Q: What does PBEsol give for L12 Cu3Au in Pm-3m (external pressure of 4 GPa)?
A: The bulk modulus B_0 is 195 GPa.
In experiments on Cu3Au (Pm-3m) at ambient pressure, the bulk modulus is 152 GPa.